HSE06+D3(BJ) run on CaSb2F12 (C2, monoclinic), isolated sheet, 2L finished: computed band gap = 7.35 eV
r2SCAN run on Cs2TeCl4Br2 (I4/mmm), (101) surface, 12.2 Å film finished: computed band gap = 2.63 eV
r2SCAN run on Ta7Se12 (C2/m, monoclinic), isolated sheet, 2L finished: computed band gap = 0.00 eV
rev-vdW-DF2 run on LaYMo2N6 (Pm, monoclinic) finished: computed band gap = 1.31 eV
PBEsol+D3(BJ) run on Al4P2AsSb (P3m1), (11-20) surface, 10.0 Å film finished: computed band gap = 1.05 eV
HSE06 run on Ca3Ag6SnSi5 (Fmm2, orthorhombic) finished: computed band gap = 0.00 eV
HISS run on (010)-oriented SrCa4O5 surface (C2/m, monoclinic), 5.1 Å slab finished: computed band gap = 3.07 eV
HSE06+D3 run on InSiTe3 (P-31m, trigonal) finished: computed band gap = 1.05 eV
HSE06 run on (010)-oriented ScHf2NiCu2Al3 surface (Amm2, orthorhombic), 11.1 Å slab finished: computed band gap = 0.00 eV
rev-vdW-DF2 run on (101)-oriented L10 VRh surface, 6.5 Å slab finished: computed band gap = 0.00 eV
PBEsol run on (110)-oriented MnNi3Ga surface (C2/c, monoclinic), 7.8 Å slab finished: computed band gap = 0.00 eV
HSE06 run on (10-10)-oriented YAu4Zn3 surface (R-3m, rhombohedral), 6.4 Å slab finished: computed band gap = 0.00 eV
HSE06 run on CaPtGeSi2 (I4mm), (100) surface, 8.5 Å film finished: computed band gap = 0.00 eV
HISS run on (110)-oriented Fe2CoPtB2 surface (Fmm2, orthorhombic), 5.5 Å slab finished: computed band gap = 0.00 eV
HISS run on IrRhZn4Si2, (11-20)-oriented film, thickness of about 8 Å, with substitution of the outermost Ir by Pt finished: computed band gap = 0.00 eV
HSE06 run on (100)-oriented PtPdZn4 surface (C2/m, monoclinic), 4.1 Å slab finished: computed band gap = 0.00 eV
LDA run on PdNiTe (Pnma, orthorhombic) finished: computed band gap = 0.00 eV
LDA run on GeBi2Te4 (I-4m2) finished: computed band gap = 0.00 eV; vs lab value: GeBi2Te4 (R-3m): band gap 0.2 eV (0 K)
GW (G₀W₀@PBEsol) run on rutile TiO2 (P42/mnm) finished: computed band gap = 3.41 eV; vs lab value: band gap 3.05 eV (rutile)
r2SCAN run on (110)-oriented Hf3Co2Cu surface (P4/mmm, tetragonal), 6.7 Å slab finished: computed band gap = 0.00 eV
HSEsol+SOC run on (101)-oriented Ti4IrRh surface (P4/mmm, tetragonal), 11.6 Å slab finished: computed band gap = 0.00 eV
PBEsol+DMFT run on Rh2NiAl (Fm-3m), (110) surface, 4.2 Å film finished: computed band gap = 0.00 eV
HSEsol run on Sn2HfSiO6 (R3, rhombohedral), isolated sheet, 2L finished: computed band gap = 3.17 eV
RS-DDH run on CsRb3C4O4 (Amm2, orthorhombic) finished: computed band gap = 4.78 eV